* W2Mo2SeTe7 (space group Pm), Sb substituting for Te (site 5 of 7), 1 in 14: r2SCAN+D3(BJ) D(E) averaged from about 0.4 eV below to about 0.4 eV above E_F 0.290 states/eV per atom
* LiLaVO4 (space group P4/nmm): GGA-PBE (remark: doubtful) D(E) averaged from about 0.4 eV below to about 0.4 eV above E_F 0.400 states/eV per atom, spin polarization P close to the Fermi level 79.10 %
* Hf4TiN5 (space group I4/mmm): GGA-PBEsol D(E) averaged from about 0.4 eV below to about 0.4 eV above E_F 0.337 states/eV per atom
* rhombohedral HfTa3C4 (space group R-3m), neutral interstitial hydrogen atom (H(i)), under +3% of biaxial strain in the (111) plane, 32-atom cell: GGA-PBEsol D(E) averaged from about 0.4 eV below to about 0.4 eV above E_F 0.310 states/eV per atom
* trigonal Ge5Si2C (space group P3m1), neutral carbon monovacancy (V(C)), 32-atom cell: LAK D(E) averaged from about 0.4 eV below to about 0.4 eV above E_F 0.146 states/eV per atom
* Sr2Pd2In (space group C2/c), Ag substituting for Pd, 8.33% Ag: PW91 D(E) averaged from about 0.4 eV below to about 0.4 eV above E_F 0.489 states/eV per atom
* rutile VO2 (space group P42/mnm): GGA-PBEsol D(E) averaged from about 0.4 eV below to about 0.4 eV above E_F 0.555 states/eV per atom, spin polarization P close to the Fermi level 78.76 %, largest atomic spin magnetic moment 1.032 Bohr magnetons
* trigonal Ge3C (space group P3m1), antimony replacing germanium (Sb(Ge)) (next to 4 Ge), 1 in 27: DFT-LDA D(E) averaged from about 0.4 eV below to about 0.4 eV above E_F 0.240 states/eV per atom
* tetragonal LaFeSi (space group P4/nmm): GGA-PBE D(E) averaged from about 0.4 eV below to about 0.4 eV above E_F 0.856 states/eV per atom
* orthorhombic Pd4Pt2Ge3 (space group Amm2): r2SCAN meta-GGA D(E) averaged from about 0.4 eV below to about 0.4 eV above E_F 0.225 states/eV per atom, alloy formation enthalpy from the P-62m parent compounds Pt2Ge and Pd2Ge -40.04 meV per atom
* C15 MgZn2 (space group Fd-3m), Hf substituting for Mg, 1 in 8: GGA-PBEsol D(E) averaged from about 0.4 eV below to about 0.4 eV above E_F 0.307 states/eV per atom
* ZrTiInC (space group P-6m2), V substituting for Ti, 25% V: PBEsol+SOC D(E) averaged from about 0.4 eV below to about 0.4 eV above E_F 0.416 states/eV per atom
* ZrV2CN2 (space group P3m1), S substituting for N (next to 3 V and 3 Zr), 12.5% S: GGA-PBEsol D(E) averaged from about 0.4 eV below to about 0.4 eV above E_F 0.486 states/eV per atom
* orthorhombic TaNbN2 (space group Imm2), sulfur replacing nitrogen (S(N)) (next to 4 Nb and 2 Ta), 1 in 16: r2SCAN meta-GGA D(E) averaged from about 0.4 eV below to about 0.4 eV above E_F 0.088 states/eV per atom
* ScTaGa2Si2 (space group C2): SCAN D(E) averaged from about 0.4 eV below to about 0.4 eV above E_F 0.586 states/eV per atom
* cubic Laves phase SrPd2, silver replacing palladium (Ag(Pd)), 1 in 16: r2SCAN meta-GGA D(E) averaged from about 0.4 eV below to about 0.4 eV above E_F 0.384 states/eV per atom
* Al: WC D(E) averaged from about 0.4 eV below to about 0.4 eV above E_F 0.422 states/eV per atom, Drude plasma energy ħω_p averaged over directions 12.42 eV, ⟨ρλ⟩ (orientational average) 5.073 10⁻¹⁶ Ω m² [measured: plasma energy 12.5 eV (Drude fit to optical data), product of resistivity and mean free path 7.6 10⁻¹⁶ Ω m² (single crystal, by Fuchs' model, residual resistivity against thickness)]
* trigonal TaSn4S10 (space group P-3m1), neutral sulfur monovacancy (V(S)) (site 3 of 5), 45-atom cell: optB88-vdW D(E) averaged from about 0.4 eV below to about 0.4 eV above E_F 0.275 states/eV per atom
* trigonal AuInTe2 (space group P3m1): vdW-DF2 (remark: doubtful) D(E) averaged from about 0.4 eV below to about 0.4 eV above E_F 0.247 states/eV per atom
* hexagonal Mo3CrN4 (space group P-6m2), neutral interstitial hydrogen atom (H(i)), 32-atom cell: GGA-PBE D(E) averaged from about 0.4 eV below to about 0.4 eV above E_F 0.557 states/eV per atom
* MnFeRh2 (space group Fm-3m): GGA-PBEsol (remark: doubtful) D(E) averaged from about 0.4 eV below to about 0.4 eV above E_F 0.978 states/eV per atom, largest atomic spin magnetic moment 3.546 Bohr magnetons, alloy formation enthalpy from the Pm-3m parent compounds FeRh and MnRh 15.72 meV per atom
* tetragonal SrPbGe2O6 (space group P4/mmm): GGA-PBEsol (remark: doubtful: the average over energy may be far from the value at the Fermi level itself, and can even change the other way) D(E) averaged from about 0.4 eV below to about 0.4 eV above E_F 0.018 states/eV per atom
* rock salt HfN: revPBE D(E) averaged from about 0.4 eV below to about 0.4 eV above E_F 0.316 states/eV per atom
* Ti4NiAl11 (space group P4mm): GGA-PBEsol D(E) averaged from about 0.4 eV below to about 0.4 eV above E_F 0.523 states/eV per atom, spin polarization P close to the Fermi level -2.04 %, largest atomic spin magnetic moment 0.313 Bohr magnetons